Computed values

Compound  Symmetry  Case  Functional  Cell volume per atom [Å3/atom]  experiment
Hg4 Mg2 S5 Se1  P3m1  -  PBE  26.3  -
Hg2 Se1 Sn1 Te2  P-3m1  -  r2SCAN  27.7  -
L12 FeNi3  -  +1% axial strain in the [001] direction  optB88-vdW  11.1  unstrained FeNi3 (Pm-3m): volume 11.14 Å³/atom (diffraction)
P2 Th1  P4/nmm  -  PBEsol  21.1  -
O3 Pd1 Sr2  Immm  -  PBE  15.5  volume 15.10 Å³/atom (diffraction)
Co2GeSi  P21  -1.5% uniaxial strain along [001]  PBE  11.6  -
β-PbF2  -  -  LDA  16.4  volume 18.02 Å³/atom (diffraction)
Ni3 Si1 W2  P6_3/mmc  -1.5% axial strain in the [0001] direction  r2SCAN+rVV10  11.8  -
Pb2 S1 Te1  C2/m  -  PET-OMat-S (machine-learned potential)  31.2  -
Ba2 Ca1 O8 V2  R-3m  -  PBE+U  15.6  -
Nb2 O6 Sr1 Ta1  Amm2  -3% equibiaxial strain in (100)  LDA  11.9  -
wurtzite ZnSe  P63mc  -  PET-MAD-S 1.6 (machine-learned potential)  22.8  volume 22.39 Å³/atom (diffraction)
aragonite-type LaBO3  -  pressure: 3 GPa  PBEsol  11.8  LaBO3 (Pnma) at ambient pressure: volume 12.39 Å³/atom (296 K, diffraction)
Ir1 O2  P4_2/mnm  pressure: 2 GPa  PET-MAD-S 1.6 (machine-learned potential)  10.6  Ir1 O2 (P42/mnm) at ambient pressure: volume 10.68 Å³/atom (diffraction)
In3Ga2P2As3  R3m  +0.5% biaxial strain in the (0001) plane  r2SCAN+rVV10  25.0  -
Al2 Ga2 O8 Sn1  C2/m  -1% equibiaxial strain in (100)  r2SCAN  11.0  -
Mg3 O4 Zn1  Cmmm  -  PBE  9.9  -
alpha-MoTe2  -  pressure: 1.5 GPa  rev-vdW-DF2  24.5  MoTe2 (P63/mmc) at ambient pressure: volume 24.96 Å³/atom (diffraction)
O5 Ta1 V1  Pm  pressure: 9 GPa  PBE  11.6  O5 Ta1 V1 (Pnma) at ambient pressure: volume 16.19 Å³/atom (diffraction)
Mo1 O5 Zr1  Pmn2_1  -  PBE  14.8  -
Chevrel-phase NaMo6Se8  -  +1.2% equibiaxial strain in (0001)  PET-MAD-S 1.6 (machine-learned potential)  21.8  unstrained NaMo6Se8 (R-3): volume 20.66 Å³/atom (300 K, diffraction)
As1 Ga1 In1 N1  P3m1  -  LDA  18.3  -
Bi3 Sb1 Se1 Te5  Pm  -  GFN1-xTB (tight binding)  29.4  -
Ni2 Pd2 Pt1 Si3  Pm  -  PBE  14.0  -